Calculated properties

Crystal	Symmetry	measured	Method	V/N [Å³ per atom]
rhombohedral CoFe3Hf2	R-3m, No. 166	-	r2SCAN meta-GGA	14
tetragonal B4Co4LaY	P4/mmm, No. 123	-	r2SCAN meta-GGA	12
orthorhombic InMg5	Amm2, No. 38	-	r2SCAN meta-GGA	23
monoclinic MoO5Sr2	C2/m, No. 12	-	r2SCAN meta-GGA	17
cubic Co8Y3	Im-3m, No. 229	-	r2SCAN meta-GGA	15
Na2B2S5	Pnma	volume = 21.45 Å³/atom (diffraction)	r2SCAN meta-GGA	22
tetragonal AsB2Cr5	I4/mcm, No. 140	-	r2SCAN meta-GGA	11
SrNiF4	Cmcm	-	r2SCAN+U	14
tetragonal NPdPtSr2	P4/mmm, No. 123	-	r2SCAN meta-GGA	22
LiAgTe	F-43m	-	r2SCAN meta-GGA	23
tetragonal Ir5Ti4Y	P4/mmm, No. 123	-	r2SCAN meta-GGA	16
monoclinic Bi2F12K5	C2/m, No. 12	-	r2SCAN meta-GGA	18
orthorhombic O4SeTl2	P212121, No. 19	O4SeTl2 (Pnma): volume = 18.91 Å³/atom (diffraction)	r2SCAN meta-GGA	19
orthorhombic CrCuS4Zr	Imma, No. 74	-	r2SCAN meta-GGA	19
Fe11Ga13O32	P-1	-	r2SCAN+U	10
tetragonal Hg2La3	I4/mmm, No. 139	-	r2SCAN meta-GGA	31
monoclinic BiO4Ta	Cm, No. 8	BiO4Ta (Pnna): volume = 13.72 Å³/atom (diffraction)	r2SCAN meta-GGA	15
orthorhombic AlPt2	Pmma, No. 51	-	r2SCAN meta-GGA	15
C14H12CdN8S2	P-1	volume = 12.01 Å³/atom (296 K, diffraction)	r2SCAN+rVV10	11
monoclinic C8H7KS2	P21/c, No. 14	-	r2SCAN+rVV10	12
C12H10CuN6O3	P-1	-	r2SCAN+rVV10	9
cubic SrTe8Y6	Fm-3m, No. 225	-	r2SCAN+rVV10	31
rhombohedral BaSe8Zr4	R-3m, No. 166	-	r2SCAN+rVV10	30
RbNpSnTe3	P21/m	-	r2SCAN+rVV10	39
orthorhombic BiC4Ti6	Cmcm, No. 63	-	r2SCAN meta-GGA	13
C18H17N3O2	P-1	-	r2SCAN+rVV10	9
triclinic C15H8Br2O3	P-1, No. 2	-	r2SCAN+rVV10	12
MgZn4Al	Immm	-	r2SCAN meta-GGA	16
triclinic FeNi7Rh2	P-1, No. 2	-	r2SCAN meta-GGA	11
orthorhombic Eu3Mn2CmO8	Amm2, No. 38	-	r2SCAN+U	13
orthorhombic Co5Ti6	Cmmm, No. 65	-	r2SCAN meta-GGA	14
monoclinic Br6CdCsRu	C2, No. 5	-	r2SCAN+rVV10	36